Calculated properties

## CdI2-type hafnium(IV) selenide
rVV10 results
V/N: 26 Å3/atom

## Ti2SiO6 in No. 5
DFT-PBE results
V/N: 18 Å3/atom

## Hf4S4Te3Se in No. 8
PBE+D3(BJ) results
V/N: 26 Å3/atom

## B3Sb2As in Imm2
DFT-r2SCAN results
V/N: 17 Å3/atom

## ZrTi3O8 in No. 65
MACE-MPA-0 (machine-learned potential) results
V/N: 11 Å3/atom

## NaIn in No. 221
PET-OMAD-S (machine-learned potential) results
V/N: 25 Å3/atom
lab value: NaIn (Fd-3m): volume = 24.63 Å³/atom (diffraction)

## W2FeB2 in No. 71
DFT-PBE results
V/N: 10 Å3/atom

## Zr2PtZn in No. 99
MACE-MPA-0 (machine-learned potential) results
V/N: 19 Å3/atom

## IrPtO4 in No. 65
MACE-MPA-0 (machine-learned potential) results
V/N: 11 Å3/atom

## Be6TeSe5 in No. 8
GFN1-xTB (tight binding) results
V/N: 18 Å3/atom

## B2 NiMn
DFT-PBEsol results
V/N: 12 Å3/atom
lab value: volume = 13.23 Å³/atom (diffraction)

## BiSbSeTe2 in No. 12
PET-OMat-S+D3(BJ) (machine-learned potential) results
V/N: 31 Å3/atom